Computed values

- scandium indium nitride ScInN2 (space group R-3m): GGA-PBEsol lowest q = 0 optical phonon frequency ν_opt (minus sign if imaginary) 133.2 cm-1
- H-phase AlTi2C, (0001) biaxial strain, ε = +1.5%: LDA N(E) within ~0.2 eV of EF 0.329 states/eV per atom
- Ta-Nb-Ir compound TaNbIr6 (space group Fm-3m): GGA-PBEsol volume per atom 14.6 Å³/atom
- Zr3NbC4 (space group Pm-3m): GGA-PBEsol K0 257 GPa
- lithium beryllium arsenide LiBeAs (space group P4/nmm): GGA-PBEsol (remark: without LO-TO splitting) top zone-centre optical mode 565 cm-1
- cubic perovskite CsCaF3 (space group Pm-3m), at 4 GPa: GGA-PBEsol calculated band-gap energy 7.47 eV
- lithium barium antimonide LiBaSb (space group P63/mmc): GGA-PBEsol Hill-averaged shear modulus GH 25.07 GPa, VRH Young's modulus 60.03 GPa, elastic stiffness coefficient c11 72.64 GPa, elastic stiffness coefficient c12 13.75 GPa, elastic stiffness coefficient c13 21.10 GPa
- Ti-Pt compound TiPt2 (space group Cmmm): LDA (VWN) net magnetic moment μ 0.00 μB/atom
- Mg6SbAs3 (space group Cm): GGA-PBEsol me* 0.24 m0
- rock-salt BaS (space group Fm-3m), -1.6% biaxial strain in the (110) plane: GGA-PBEsol (remark: without LO-TO splitting) top zone-centre optical mode 169 cm-1 [experiment: unstrained BaS (Fm-3m): highest zone-centre phonon 150 cm⁻¹ (infrared reflection TO mode)]
- titanium phosphide TiP (space group P63/mmc): GGA-PBEsol volume per atom 15.0 Å³/atom
- tantalum niobium germanide TaNbGe2 (space group P-6m2): GGA-PBE N(E) within ~0.2 eV of EF 0.896 states/eV per atom, average band velocity magnitude at EF 3.680 10⁵ m/s
- rock-salt MgS (space group Fm-3m): PET-MAD-S 1.6 (machine-learned potential) volume per atom 17.6 Å³/atom [experiment: volume 17.61 Å³/atom (diffraction)]
- tungsten molybdenum nitride WMoN2 (space group P3m1): GGA-PBEsol ⟨ρλ⟩ (orientational average) 9.079 10⁻¹⁶ Ω m², ρ0λ within the basal plane 10.76 10⁻¹⁶ Ω m², ρ × λ parallel to the c axis 6.921 10⁻¹⁶ Ω m², Voigt-Reuss-Hill Poisson ratio ν_VRH 0.381, polycrystalline longitudinal sound velocity 6.041 km s⁻¹, transverse sound velocity vt of the polycrystalline aggregate 2.646 km s⁻¹
- 3C-SiC (space group F-43m), (001) in-plane biaxial strain of -3.6%, no out-of-plane cell relaxation: PBEsol+D3(BJ) me* 0.27 m0 [experiment: unstrained SiC (zincblende, F-43m): electron mass 0.31 m_e]
- 3C-GaP, (001) biaxial strain, ε = -1.2%: GGA-PBEsol volume per atom 19.8 Å³/atom [experiment: unstrained GaP (F-43m): volume 20.24 Å³/atom (diffraction)]
- D022 Al3Nb (space group I4/mmm): GGA-PBEsol (remark: doubtful) room-temperature resistivity 21.2 μΩ·cm
- wurtzite CdS: GGA-PBEsol (remark: without LO-TO splitting) top zone-centre optical mode 296 cm-1 [experiment: CdS (F-43m): highest zone-centre phonon 246 cm⁻¹ (film, 4.1 nm, 100 K, in situ resonant Raman)]
- cubic BN, (110) biaxial strain, ε = +2%: mBJ hole effective mass (harmonic mean over directions) 0.572 m0
- delta-SnAu, pressurized to 2 GPa: PW91 N(E) within ~0.2 eV of EF 0.321 states/eV per atom, average band velocity magnitude at EF 11.58 10⁵ m/s
- hafnium platinum silicide HfPtSi (space group F-43m): HSE06 calculated lowest direct band-gap energy E_dir 2.847 eV
- ScYAlN3 (space group P3m1): HSE03 calculated lowest direct band-gap energy E_dir 2.398 eV
- indium iodide InI (space group Cmcm): GGA-PBEsol lattice parameter a 4.744 Å, lattice parameter b 12.46 Å, cell parameter along the c axis 4.689 Å, volumetric mass density 5.792 g/cm³, average nearest-neighbor distance 3.206 Å, minimum distance from I to its nearest neighbors 3.206 Å [experiment: a = 4.763, b = 12.781, c = 4.909 Å (diffraction, on the paper's own axes), density 5.32 g/cm³]
- B2AsBi (space group P-4m2): r²SCAN volumetric mass density 7.505 g/cm³, average nearest-neighbor distance 2.180 Å, lattice parameter a 3.613 Å, cell parameter along the c axis 5.178 Å, mean bond length between the Bi site and its 4 nearest neighbours 2.318 Å